DFT results

Mo4InC2As (P-6m2), on the lattice of V4InC2As by HSE12s => calculated energy band gap 0.00 eV
SrPtF (R-3m) by HSE => calculated energy band gap 0.30 eV
potassium sulfhydrate (I4mm) by PBE0 => calculated energy band gap 4.68 eV
MgCd2HgS4 (Pm), +2.4% uniaxial deformation along [001] by DD-RSH-CAM => calculated energy band gap 2.62 eV
KSrRhH6 (F-43m), +3% (110) biaxial strain, out-of-plane dimension fixed by RS-DDH => calculated energy band gap 5.42 eV
LiLaTe2 (P3m1), at the lattice parameters of LiYTe2 by DFT-LDA => calculated energy band gap 1.08 eV
Ti2CO (P4/mmm) by HSE => calculated energy band gap 0.00 eV
Mo4W5 (P-3m1), +4.5% shear deformation between [1-100] and [0001] by HSE => calculated energy band gap 0.00 eV
anatase-type tin(IV) oxide (I4_1/amd) by B1WC => calculated energy band gap 3.20 eV [observed: SnO2 (rutile, P42/mnm): band gap = 3.8 eV (powder, UV-vis-NIR diffuse reflectance)]
NbIr2 (I4_1/amd) by HSE12s => calculated energy band gap 0.00 eV
Sc2Zr2FeRuCo2 (I4mm) by AM05 => calculated energy band gap 0.00 eV
Ta8Al (I4/mmm), +0.5% biaxial strain in the (001) plane by HSE => calculated energy band gap 0.00 eV